DFT results

rhombohedral Cs<sub>3</sub>SbTe<sub>3</sub> [R3m] by HSE06 hybrid DFT → average electron effective mass 0.49 m_0
K4 O6 S1 Se1 [P3m1] by r2SCAN+D3(BJ) → total (electronic + ionic) dielectric constant 7.5
orthorhombic Ta<sub>5</sub>Pt [Cmmm] by MACE-MPA-0 (machine-learned potential) (remark: without LO-TO splitting) → ω<sub>max</sub>(Γ) 148 cm-1
triclinic Cd<sub>5</sub>STe<sub>2</sub>Se<sub>2</sub> [P1] by r2SCAN meta-GGA → E<sub>f</sub> -0.68 eV per atom
monoclinic CaPbCdO<sub>2</sub>ICl [Cm] by r2SCAN+rVV10 → volume per atom 22.7 Å³ per atom
monoclinic AlCu [P2<sub>1</sub>/m] by BEEF-vdW → DOS near E<sub>F</sub> (about ±0.4 eV) 0.276 states/eV per atom
monoclinic Mg<sub>2</sub>As<sub>2</sub>O<sub>7</sub> [C2/m], at p = 15 GPa by PET-OMat-S (machine-learned potential) → lowest optical-branch frequency at the BZ center (negative for an imaginary mode) -80.19 cm-1
rhombohedral Zr<sub>2</sub>PdAl<sub>3</sub> [R-3m] by rev-vdW-DF2 → lowest optical-branch frequency at the BZ center (negative for an imaginary mode) 110.8 cm-1
monoclinic ZrTiSnS<sub>6</sub> [Cm] by MACE-MPA-0+D3(BJ) (machine-learned potential) → lowest optical-branch frequency at the BZ center (negative for an imaginary mode) -32.47 cm-1
monoclinic SnSi<sub>2</sub>Ge<sub>3</sub> [Cm] by rVV10 → volume per atom 25.1 Å³ per atom
MgPtPd2 [P4/mmm] by SOGGA11 → bulk modulus K 144 GPa
cubic VRuCuZn [F-43m] by MACE-MPA-0 (machine-learned potential) → volume per atom 13.3 Å³ per atom
orthorhombic YAlO<sub>3</sub>, -1.6% (001) biaxial strain by r2SCAN meta-GGA (remark: without LO-TO splitting) → ω<sub>max</sub>(Γ) 767 cm-1
cubic Zr<sub>3</sub>NbO<sub>8</sub> [P-43m] by HSE06 hybrid DFT → volume per atom 10.9 Å³ per atom
orthorhombic SrMgZnAl<sub>2</sub> [Imm2] by SevenNet-l3i5 (machine-learned potential) (remark: without LO-TO splitting) → ω<sub>max</sub>(Γ) 260 cm-1
trigonal CsZnScF<sub>6</sub> [P312] by DFT (PBEsol) → total (electronic + ionic) dielectric constant 6.4
orthorhombic ScAlTa<sub>2</sub>O<sub>8</sub> [Imm2] by r2SCAN+D3(BJ) → average electron effective mass 0.97 m_0
ramsdellite TiO<sub>2</sub> [Pnma] by r2SCAN meta-GGA → lowest optical-branch frequency at the BZ center (negative for an imaginary mode) 57.80 cm-1, mean electronic dielectric constant ε<sub>∞</sub> 5.729, long-wavelength refractive index n<sub>∞</sub> averaged over polarisation directions 2.393 [expt.: TiO2 (phase not stated): refractive index = 2.5 (powder); TiO2 (rutile, P42/mnm): electronic permittivity = 7.3 (square of refractive index)]
Fe5SiAs [P4/mmm], -2% biaxial strain in the (001) plane by HSE06 hybrid DFT → theoretical bandgap energy 0.00 eV
Ca4Si2Se7S [Pm] by r2SCAN meta-GGA → ρ 3.711 g/cm³, mean nearest-neighbor separation 2.415 Å, unit-cell edge length a 6.200 Å, unit cell dimension b 9.915 Å, c 6.237 Å, β (conventional cell) 110.7 degrees
rock-salt TiN [Fm-3m], +3.6% shear strain between [001] and [110] by MEAM (force field) → strain-induced change in total energy 6.499 meV per atom, shear stress τ 6.115 GPa
tetragonal BiTaSe<sub>4</sub> [I4<sub>1</sub>/a] by HSE06 hybrid DFT → E<sub>f</sub> -0.39 eV per atom
TaNiCuAl [F-43m] by DFT-LDA → E<sub>f</sub> -0.30 eV per atom
rhombohedral NiAgAl<sub>2</sub> [R3m] by HSE06 hybrid DFT → DOS near E<sub>F</sub> (about ±0.2 eV) 0.276 states/eV per atom, mean Fermi speed 7.799 10⁵ m/s
anti-ReO3-type Na<sub>3</sub>N by rev-vdW-DF2 → DOS near E<sub>F</sub> (about ±0.2 eV) 0.677 states/eV per atom, mean Fermi speed 1.304 10⁵ m/s
GaTe [R-3m], -0.75% uniaxial strain along [11-20] by r2SCAN+D3(BJ) → volume per atom 30.3 Å³ per atom [expt.: unstrained GaTe (C2/m): volume = 29.94 Å³/atom (diffraction)]
cubic TiAl<sub>3</sub>, +0.5% (001) biaxial strain by r2SCAN meta-GGA → volume per atom 15.6 Å³ per atom
L12 Pt3Ni [Pm-3m] by HSE06 hybrid DFT (remark: doubtful: the run may have ended in a false, metastable or unconverged electronic or spin state; without LO-TO splitting) → ω<sub>max</sub>(Γ) 201 cm-1
cubic K<sub>2</sub>HfTeO<sub>6</sub> [Fm-3m] by r2SCAN meta-GGA → theoretical smallest valence-to-conduction band gap at the same k-point 3.266 eV
tetragonal TaNb<sub>2</sub>Mn<sub>3</sub> [P4/mmm] by LDA (VWN) → DOS near E<sub>F</sub> (about ±0.2 eV) 0.354 states/eV per atom
Ca5VO6 [C2/m] by HSE06 hybrid DFT (remark: not the ground state) → volume per atom 13.1 Å³ per atom
monoclinic Pt<sub>2</sub>CuAl<sub>5</sub> [Pm], same cell size and shape as Ni<sub>2</sub>CuAl<sub>5</sub> by r2SCAN meta-GGA → DOS near E<sub>F</sub> (about ±0.2 eV) 0.264 states/eV per atom